Calculated properties

PBEsol gives Al substituting for Si in ZnSiO3 (R32) (1 in 8) a lattice parameter along the a axis of 4.919 Å, a unit cell dimension c of 12.84 Å, an average distance from the dopant site to its 6 nearest neighbors of 1.919 Å and a relative change in mean atomic volume of 0.650 %.
PBEsol predicts that Ga substituting for Co in Co2Pd (P-3m1) (under -1% of biaxial strain in the (0001) plane ({111} on the underlying cubic axes), 25% Ga) has a lattice parameter along the a axis of 2.562 Å, a unit cell dimension c of 6.307 Å, an average distance from the dopant site to its 12 nearest neighbors of 2.565 Å and a relative change in mean atomic volume of 0.994 %.
PBEsol gives Sb substituting for Te in PbSnSeTe (R3m) (14.3% Sb) a lattice parameter along the a axis of 4.370 Å, a unit cell dimension c of 21.48 Å, an average distance from the dopant site to its 6 nearest neighbors of 3.070 Å and a relative change in mean atomic volume of -0.346 %.
PBE predicts that TiMo2Si6 (C222) has a lattice parameter along the a axis of 4.703 Å, a unit-cell edge length b of 8.096 Å, a unit cell dimension c of 6.492 Å, a theoretical density of 5.485 g cm⁻³, a ⟨dNN⟩ of 2.530 Å and a minimum distance between any two atoms of 2.513 Å.
PBEsol gives Ga_Ge in orthorhombic Co1 Ge1 Mg1 O4 (Imma) (site fraction 1/4) a lattice parameter along the a axis of 5.886 Å, a unit-cell edge length b of 5.872 Å, a unit cell dimension c of 8.299 Å, an average distance from the dopant site to its 6 nearest neighbors of 2.003 Å and a relative change in mean atomic volume of -0.292 %.
PBEsol gives monoclinic Al6 As3 P2 Sb1 (Cm) a lattice parameter along the a axis of 6.962 Å, a unit-cell edge length b of 12.07 Å and a unit cell dimension c of 6.958 Å.
r2SCAN predicts that monoclinic ordered Hf0.5Ti0.5Si (P21/m) has a lattice parameter along the a axis of 5.119 Å, a unit-cell edge length b of 3.698 Å, a unit cell dimension c of 6.719 Å, a theoretical density of 7.378 g cm⁻³, a ⟨dNN⟩ of 2.524 Å and an angle between the a and c axes of the conventional cell of 90.93 degrees.
PBEsol gives Cu3Au-type PtNi3 a lattice parameter along the a axis of 3.600 Å, a theoretical density of 13.21 g cm⁻³, a ⟨dNN⟩ of 2.546 Å and an average distance d_avg from Pt to the 12 nearest atoms of 2.546 Å. When PtNi3 (Pm-3m) is measured, a = 3.65 Å (L1_2).
PBE predicts that Mn6FeCu (Pm-3) (remark: doubtful) has a lattice parameter along the a axis of 4.424 Å.
PBE predicts that Sb_Se in rhombohedral ordered CdS0.5Se0.5 (R3m) (site fraction 1/7) has a lattice parameter along the a axis of 4.289 Å, a unit cell dimension c of 21.32 Å, an average distance from the dopant site to its 4 nearest neighbors of 2.773 Å and a relative change in mean atomic volume of 1.425 %.
PBEsol gives tetragonal Ag1 I2 Tl1 (I4/mcm) a lattice parameter along the a axis of 8.206 Å, a unit cell dimension c of 7.574 Å, a theoretical density of 7.372 g cm⁻³, a ⟨dNN⟩ of 3.009 Å and an average distance d_avg from Tl to the 14 nearest atoms of 3.745 Å. In the lab, it shows a = 8.35, c = 7.66 Å (300 K, X-ray diffraction).
PBE gives a slab model of the (100) surface of B1 Cs1 Na2 O3 (around 9 Å in thickness) a lattice parameter along the a axis of 5.675 Å, a unit-cell edge length b of 6.322 Å, a ⟨dNN⟩ of 1.906 Å and a thickness excluding van der Waals radii of 7.854 Å.
PBEsol predicts that Sn2Ge3S2Te3 (Cm) has a lattice parameter along the a axis of 7.253 Å, a unit-cell edge length b of 4.126 Å, a unit cell dimension c of 16.92 Å, a theoretical density of 5.965 g cm⁻³, a ⟨dNN⟩ of 2.752 Å and an angle between the a and c axes of the conventional cell of 97.31 degrees.
LDA gives YSn3 (Pm-3m) a lattice parameter along the a axis of 4.600 Å, a theoretical density of 7.594 g cm⁻³, a ⟨dNN⟩ of 3.252 Å and a minimum distance between any two atoms of 3.252 Å. Experimentally, it has a = 4.667 Å (experimental value quoted from Kawashima et al.).
PBE predicts that Ga_Ge in monoclinic Ge1 S1 Se1 (Cc) (25% Ga substitution) has a lattice parameter along the a axis of 8.195 Å, a unit-cell edge length b of 7.939 Å, a unit cell dimension c of 6.241 Å, an average distance from the dopant site to its 4 nearest neighbors of 2.400 Å and a relative change in mean atomic volume of -3.701 %.
PBEsol gives trigonal Cd1 S3 Se1 Zn3 (P3m1) (+3% biaxial strain in the (0001) plane, indexed on the ordered cell) a lattice parameter along the a axis of 4.026 Å and a unit cell dimension c of 12.65 Å.